Simulation summary

Task: estimate the PBEsol result for HfSiC2 (space group #156).
Answer: lattice constant a 3.362 Å, lattice constant c 5.328 Å, density 7.345 g/cm³, mean distance to the nearest neighbour 1.948 Å, shortest distance from C to its first shell of neighbours 1.854 Å and longest distance from C to its first shell of neighbours 2.228 Å

Task: estimate the PBEsol result for WTaC2 (space group #44) (on the lattice of WMoC2).
Answer: resistivity at 300 K 25.0 μΩ cm

Task: estimate the PBEsol result for L12 YIn3.
Answer: electron-phonon coupling constant λ 0.473 and electrons' mean free path at 300 K 9.610 nm

Q: What does PBEsol give for AgAl3 (space group R-3m) (on the lattice of NiAl3)?
A: The mean distance to the nearest neighbour is 2.617 Å and the mean distance from the Ag site to its 6 nearest neighbours is 2.618 Å.

Q: What does PET-OMat-S (machine-learned potential) give for Ta2MoCN2 (space group #38)?
A: The volume is 11.5 Å³ per atom.

Task: estimate the vdW-DF2 result for TiNbCu2 (space group #47).
Answer: volume 15.7 Å³ per atom

Measurements on MgO (Fm-3m) find a volume of 9.34 Å³/atom (diffraction).
Q: What does PBE+D2 give for rock-salt MgO?
A: The volume is 9.3 Å³ per atom.

Q: What does TASK give for Sc2AlN3 (space group #139) (+1.5% uniaxial strain along [001])?
A: The hole mass (harmonic mean over directions) is 0.311 m_e.